According to GGA-PBEsol, AgCuSnTe3 (P21/m, no. 11) has a density of states N(E) averaged over approximately EF ± 0.4 eV of 0.443 states/eV per atom.
According to r2SCAN+D3(BJ), KrF3 (P21/c, no. 14) (at 1 GPa) has a maximum first-shell F–neighbour separation r_max of 1.898 Å and a (V − V0)/V0 of -5.545 %.
At the TASK level, Hf4SnS9Se (P3m1) (at 4 GPa) shows an electron effective mass of 0.54 m₀.
According to GGA-PBEsol, ScTe2 (Immm, no. 71) (+1.5% uniaxial strain along [010]) has a mean atomic volume of 26.1 A^3/atom.
At the GGA-PBEsol level, PrMnTiSn2 (I-4m2, no. 119) (remark: doubtful) shows a mean atomic volume of 21.9 A^3/atom.
According to rigid-ion Morse (force field), BaLi2O2 (I41/amd, no. 141) has a C44 of 14.48 GPa, a Hill-averaged Poisson ratio of 0.323, a polycrystalline longitudinal elastic wave velocity vl of 4.486 km s⁻¹, a shear sound speed (polycrystalline) of 2.292 km s⁻¹ and a ΘD (elastic) of 301.7 K.
According to GGA-PBEsol, Cu2CoCl4 (I-42m) has an electron effective mass of 5.71 m₀.
At the r²SCAN level, VMo5Si2 (P-4m2) shows a density of 8.516 g/cm^3, an average nearest-neighbour interatomic distance of 2.484 Å, a lattice constant a of 4.881 Å, a c of 4.803 Å and a mean bond length between the Si site and its 12 nearest neighbours of 2.714 Å.
According to HSE, CaCu (Pm-3m) (on the lattice of CaZn) has a bulk modulus of 25 GPa.
According to PBEsol+D3(BJ), Ga6BAs7 (R3m, no. 160) (remark: doubtful: the gap is so narrow that the bands may be crossed or inverted) has a calculated Eg of 0.10 eV.
According to DFT-LDA, HfSn2PtS8 (P2/m, no. 10) has a direction-averaged hole mass mh (harmonic mean) of 1.040 m₀.
At the r²SCAN level, Ti2N2S (Cmc21) (+2% uniaxial strain along [001], other dimensions held) shows an average nearest-neighbour interatomic distance of 1.976 Å, a shortest Ti–neighbor distance in the first coordination shell of 1.898 Å and a maximum first-shell Ti–neighbour separation r_max of 1.915 Å.
At the rev-vdW-DF2 level, ScSb3Se4TeS (Pm, no. 6) shows a mean atomic volume of 27.2 A^3/atom.
According to r²SCAN, Ca2Cu3As (R-3m, no. 166) has a density of 5.370 g/cm^3, an average nearest-neighbour interatomic distance of 2.765 Å, a lattice constant a of 5.164 Å, a c of 13.89 Å and a mean bond length between the Cu site and its 6 nearest neighbours of 2.639 Å.
At the r²SCAN level, V2TaGe6 (C222, no. 21) (on the lattice of Hf2TaGe6) shows an average nearest-neighbour interatomic distance of 2.712 Å and a mean bond length between the V site and its 10 nearest neighbours of 2.834 Å.
According to r2SCAN+D3(BJ), PoBiBr (P3m1, no. 156) has a lattice constant a of 4.346 Å, a c of 6.569 Å, a density of 7.694 g/cm^3 and an average nearest-neighbour interatomic distance of 3.109 Å.
When Mn3Sn2 (Pnma) is measured, the ordered moment is 2.3 μB (powder, for Mn, neutron diffraction at low temperature). At the DFT-LDA level, Mn3Sn2 (Pnma) shows a density of states N(E) averaged over approximately EF ± 0.4 eV of 1.112 states/eV per atom, a spin polarization around the Fermi energy of 3.54 % and a maximum local spin moment of 2.161 μ_B.
According to optB88-vdW, Rb3NbSeTe3 (R3m, no. 160) has a C11 of 19.30 GPa, a C12 of 11.85 GPa, a C13 of 9.37 GPa, a C33 of 27.31 GPa and a C44 of 5.30 GPa.
According to r²SCAN, BaPdS2 (Cmcm) (-2% biaxial strain in the (001) plane) (remark: doubtful) has a direction-averaged hole mass mh (harmonic mean) of 1.234 m₀.
At the MACE-MPA-0 (machine-learned potential) level, Zr6MoCu (Pmmm, no. 47) (remark: without LO-TO splitting) shows a highest optical phonon frequency at Γ of 146 cm⁻¹.
At the MACE-MPA-0 (machine-learned potential) level, TiV2Mo (Fm-3m) shows a mean atomic volume of 14.7 A^3/atom.
Measurements on LuAgMo2O8 (scheelite-type, I41/a) at ambient pressure find a band gap of 3.08 eV. At the N12-SX level, LuAgMo2O8 (P-3m1, no. 164) (at 5 GPa) shows a calculated direct band gap of 4.529 eV.
According to HSE, BiMoN3 (Ama2, no. 40) (-2% uniaxial strain along [100]) has a maximum first-shell N–neighbour separation r_max of 2.101 Å and an avg. transverse strain εT of 0.896 %.
According to HSE06+D3, C6Al2Cl10N2S4 (P-1, no. 2) (at 6 GPa) has a density of 2.520 g/cm^3, an average nearest-neighbour interatomic distance of 1.744 Å, a shortest Cl–neighbor distance in the first coordination shell of 1.671 Å, a maximum first-shell Cl–neighbour separation r_max of 2.160 Å and a (V − V0)/V0 of -24.19 %.